DFT results

Calculations on LiInW2O6 in Fm-3m with DFT (PBEsol) yield a D(E) averaged from about 0.4 eV below to about 0.4 eV above EF of 0.234 states/eV per atom, a modulus of rigidity (Hill average) of 95.44 GPa, a modulus of elasticity (Hill average) of 250.7 GPa, a highest zone-center phonon frequency of the computed cell of 830.2 cm-1, a VRH Poisson's ratio of 0.313 and a speed of sound (longitudinal, polycrystalline) of 6.579 km/s.
Calculations on Co4Ag3Pd in R-3m with DFT (PBEsol) (remark: doubtful: the cell and its end members may not have kept one structure) yield an energy relative to the composition-weighted average of CoAg and CoPd in their R-3m forms of 9.857 meV per atom.
Calculations on Mg5CdS6 in P31m with DFT (PBEsol) yield a volumetric mass density of 2.579 g cm⁻³, a mean nearest-neighbour distance of 2.450 Å, a unit-cell parameter a of 6.992 Å, a unit-cell parameter c of 6.484 Å, a mean interatomic distance between cadmium and its 4 nearest neighbouring atoms of 2.527 Å and a mean interatomic distance between magnesium and its 4 nearest neighbouring atoms of 2.446 Å.
Calculations on MoN in P3m1 with DFT (PBEsol) yield a D(E) averaged from about 0.4 eV below to about 0.4 eV above EF of 0.534 states/eV per atom.
Calculations on the (11-20) surface of Au6Cu in R-3m (7.3 Å film) with DFT (PBEsol) yield an electron work function of 5.0 eV.
With DFT (PBEsol), we obtain for Cs4CdPb3Br12 in Im-3m (remark: doubtful) a mh* (harmonic average over directions) of 0.294 m₀.
Calculations on a (110)-oriented InGaS3 surface in C2/m (11.0 Å thick film) with WC yield a theoretical Eg^dir of 0.215 eV. In experiments on bulk InGaS3 (P61), the band gap is 2.73 eV (imaging spectroscopic ellipsometry).
With DFT (PBE), we obtain for a (110)-oriented alpha-Fe surface (9.9 Å thick film) a D(E) averaged from about 0.2 eV below to about 0.2 eV above EF of 1.126 states/eV per atom, a spin polarization around the Fermi energy of 22.69 % and a maximum site-projected spin moment of 2.406 μ_B.
Calculations on a Sn-on-Sb substitution (Sn_Sb) in schafarzikite-type ZnSb2O4 (substitution level 1/8) with RPBE (remark: doubtful) yield a net spin magnetization integrated over the cell of 1 μ_B.
With r2SCAN meta-GGA, we obtain for Ag4WO4 in I4/mmm a ΔEf of -0.8 eV per atom.
Calculations on a Pb-on-Bi substitution (Pb_Bi) in BiVS4 in P-6m2 (substitution level 1/4) with PBE+D3(BJ) yield a D(E) averaged from about 0.4 eV below to about 0.4 eV above EF of 0.692 states/eV per atom.
With PBE+D3, we obtain for the (100) surface of SnGeO4 in Cmmm (12.9 Å film) an electron affinity (EA) of 7.1 eV.